DFT (PBEsol) run on tetragonal HfSi5N8 (I-4) finished: volume = 10.5 Å³/atom
r2SCAN meta-GGA run on trigonal Nb2LiNaS4 (P-3m1) finished: volume = 16.9 Å³/atom
DFT (PBEsol) run on monoclinic Mn2Mg2S3Se (Cm), ε_[001] = +2%, uniaxial finished: volume = 22.2 Å³/atom
DFT (PBEsol) run on tetragonal Al8Ga4PtPdLa2 (I4/mmm) finished: volume = 18.6 Å³/atom
DFT (PBEsol) run on NbW2Mo4 (C2/m), at 8 GPa finished: volume = 15.3 Å³/atom
vdW-DF3-opt2 run on orthorhombic InZr4Hf (Cmmm) finished: volume = 22.1 Å³/atom
SevenNet-0 (machine-learned potential) run on orthorhombic Sc4P3S (Cmmm) finished: volume = 18.6 Å³/atom
rVV10 run on orthorhombic C2H3P (Cmc21), pressurized to 3 GPa finished: volume = 10.6 Å³/atom
r2SCAN meta-GGA run on tetragonal MgCd3S3Se (P4/mmm) finished: volume = 20.5 Å³/atom
rev-vdW-DF2 run on monoclinic Sb2O3 (P21/m), pressurized to 4 GPa finished: volume = 15.6 Å³/atom; vs observed: Sb2O3 (Fd-3m) at ambient pressure: volume 17.17 Å³/atom (diffraction)
PET-OMat-S (machine-learned potential) run on orthorhombic SnNaScS4 (Imma) finished: volume = 24.0 Å³/atom
SCAN+rVV10 run on trigonal SnAl2MgO6 (P-3m1) finished: volume = 10.9 Å³/atom
DFT (PBEsol) run on thortveitite-type In2Si2O7, pressurized to 10 GPa finished: volume = 11.4 Å³/atom; vs observed: In2Si2O7 (C2/m) at ambient pressure: volume 11.89 Å³/atom (300 K, diffraction)
r2SCAN meta-GGA run on triclinic Cd2Ag3CuGe2S2Te6 (P1), pressurized to 8 GPa finished: volume = 23.6 Å³/atom
r2SCAN meta-GGA run on tetragonal Ga2Ni3IrCo2 (P-4m2), -0.75% equibiaxial strain in (001) finished: volume = 11.7 Å³/atom
MEAM (force field) run on CrNi3 (P63/mmc) (remark: not the ground state) finished: volume = 11.1 Å³/atom
rev-vdW-DF2 run on trigonal Se (P3121) (remark: doubtful: it relaxed to a cell whose proportions differ from the given one's by over 8%) finished: volume = 25.2 Å³/atom; vs observed: volume 26.10 Å³/atom (diffraction)
DFT (PBEsol) run on monoclinic Hf3WS4Se4 (Cm), Cm ordering, 50% unlike pairs finished: volume = 21.9 Å³/atom
PET-OMAD-S (machine-learned potential) run on chalcopyrite GaCuS2 (I-42d), -2.4% equibiaxial strain in (110) finished: volume = 17.7 Å³/atom; vs observed: unstrained GaCuS2 (I-42d): volume 18.72 Å³/atom (diffraction)
PET-OMat-S (machine-learned potential) run on monoclinic RuTeSe (P2/m) finished: volume = 21.2 Å³/atom
PET-OMat-S (machine-learned potential) run on tetragonal Al3Co4Ti (P4/mmm) finished: volume = 12.0 Å³/atom
r2SCAN meta-GGA run on Cs2GeClBr3 (Immm), -1% biaxial strain in the (001) plane finished: volume = 37.0 Å³/atom
r2SCAN meta-GGA run on rhombohedral AlLuH6 (R-3m), pressurized to 4 GPa finished: volume = 7.6 Å³/atom
r2SCAN meta-GGA run on orthorhombic Sn4Ir4MgLi (Pmm2) finished: volume = 18.5 Å³/atom
r2SCAN meta-GGA run on orthorhombic Zr3Se (Cmcm), ε_[010] = +1.5%, uniaxial finished: volume = 21.0 Å³/atom
DFT-LDA run on tetragonal WZr4 (I4/m) finished: volume = 20.1 Å³/atom
DFT-LDA run on chalcopyrite CuBSe2 (I-42d), +1% biaxial strain in the (100) plane finished: volume = 16.3 Å³/atom
DFT (PBEsol) run on Sc2HfZr2Co2 (P1), +2% uniaxial strain along [100] finished: volume = 18.9 Å³/atom
r2SCAN+D3(BJ) run on triclinic C30H20 (P-1), pressurized to 1 GPa finished: volume = 9.0 Å³/atom
r2SCAN+rVV10 run on trigonal Zr2O (P-3m1) finished: volume = 16.0 Å³/atom
DFT (PBEsol) run on tetragonal Al4PbBaS8 (P422), +1.5% equibiaxial strain in (100) finished: volume = 24.1 Å³/atom
DFT (PBEsol) run on monoclinic ZnMgLi2Na2Te4 (Cm) finished: volume = 26.5 Å³/atom